{"formula": "double perovskite Cs2NaFeCl6", "sg": "Fm-3m", "xc": "GGA-PBEsol", "largest on-site spin moment [Bohr magnetons]": 3.900, "observed": "ordered moment 3.4 μB (for Fe, 1.5 K, neutron powder diffraction)"}
{"formula": "β-Al2TiO5", "sg": "Cmcm, #63", "case": "W-on-Ti substitution (W_Ti), 1 in every 6 substituted", "xc": "r²SCAN", "remark": "doubtful: differences from other cells or methods may come from unequal k-meshes, smearings or other settings", "largest on-site spin moment [Bohr magnetons]": 0.922}